First-principles data

YLu$_3$O$_6$ (R$\bar{3}$) | r2SCAN-L | calculated direct band gap 4.048 eV
CaPt3Si2 (P6/mmm) | r²SCAN | heat of formation -0.9 eV per atom
tellurium (C2/c) | PET-MAD-S 1.6+D3(BJ) (machine-learned potential) | mean atomic volume 38 Å3/atom [experiment: Te (P3221): volume = 33.77 Å³/atom (diffraction)]
Co2Se3 (R-3) | PBEsol+DMFT | calculated band gap 0.0 eV
C6H16CoN10O8 (P-1), +1.2% biaxial strain in the (001) plane | r2SCAN+rVV10 | highest spin magnetic moment among all atomic sites 2.680 Bohr magnetons
ZrLi$_2$Br$_6$ (P$\bar{3}$1m) | rev-vdW-DF2 | incompressibility 16 GPa
AgPAsN (C2) | PBEsol | DOS within ~0.4 eV of E$_F$ 0.067 states/eV per atom
As$_2$Ga$_2$S$_3$Te$_3$ (R3m), biaxially strained by -0.5% in the (0001) plane | r2SCAN+rVV10 | strain-induced change in total energy 0.355 meV/atom | avg. in-plane stress (+ = tension) -0.523 GPa
TaHfK$_2$O$_6$ (P4/mmm) | PBEsol | incompressibility 172 GPa
indium monoselenide (C2/m), biaxially strained by -1% in the (100) plane | rVV10 (remark: doubtful: it relaxed to a cell whose proportions differ from the given one's by over 8%) | electron effective mass 0.21 m_0 [experiment: unstrained InSe (phase not stated): electron mass = 0.143 m_e]
Sr3MnN3 (P63/m), +1% biaxial strain in the (0001) plane | HSE06 | calculated band gap 0.0 eV
AlY$_2$BN$_4$ (P$\bar{6}$m2), using the In$_2$AlBN$_4$ cell parameters | LDA | DOS within ~0.2 eV of E$_F$ 0.473 states/eV per atom
alpha-magnesium dichloride | rev-vdW-DF2 | incompressibility 24 GPa
Nb2Co3Cu (R-3m) | PBEsol | mean atomic volume 12 Å3/atom
Ga$_2$NiLu$_3$Ge$_3$ (P$\bar{6}$2m) | r²SCAN | mean atomic volume 18 Å3/atom
ZrTiNi2Ge2 (Pmn21) | r²SCAN | ρ$_{calc}$ 7.579 g/cm3 | mean nearest-neighbor separation 2.479 Å | cell parameter a 3.806 Å | lattice constant b 6.405 Å | lattice parameter c 7.221 Å | average Ti-site bond length (16 nearest neighbors) 2.992 Å
CuSc$_6$TeSe (P$\bar{6}$2m) | PBEsol | DOS within ~0.4 eV of E$_F$ 1.122 states/eV per atom
Cd$_4$MgS$_2$Se$_3$ (R3m) | PET-OMat-S (machine-learned potential) | heat of formation -0.8 eV per atom
Cu$_3$Co$_2$Mo$_3$ (R32) | PBEsol+DMFT | largest persistent d-electron local moment in the paramagnet 0.266 Bohr magnetons | largest instantaneous d-shell moment m$_{inst}$ 1.795 Bohr magnetons | mass enhancement m*/m 1.322
SnGa$_5$Ba$_5$ (P$\bar{6}$m2), biaxially strained by +3.6% in the (0001) plane | PBEsol | DOS within ~0.4 eV of E$_F$ 0.431 states/eV per atom | avg. in-plane stress (+ = tension) 1.475 GPa
BeZn4Se2Te3 (R3m) | SevenNet-0 (machine-learned potential) (remark: without LO-TO splitting) | highest phonon wavenumber at q = 0 (without LO–TO splitting) 413 1/cm
CuMnV$_{10}$Si$_4$ (I$\bar{4}$2m), at a pressure of 5 GPa | BEEF-vdW | mean atomic volume 12 Å3/atom
NiCo$_5$Fe$_2$ (I4/mmm), uniaxial [001] strain of -2% | LDA | DOS within ~0.2 eV of E$_F$ 1.333 states/eV per atom | spin polarization around the Fermi energy -15.62 % | highest spin magnetic moment among all atomic sites 2.309 Bohr magnetons | magneto-crystalline anisotropy energy per atom (positive values indicate an easy axis) -0.031 meV/atom | MAE per unit volume (positive for easy-axis anisotropy) -0.494 MJ/m³ | orbital part of the moment on the most strongly magnetic element 0.050 Bohr magnetons
SnMnS$_4$ (P2/m), ↑↓↑↓ spin stacking of (100) planes | rev-vdW-DF2 | calculated band gap 0.0 eV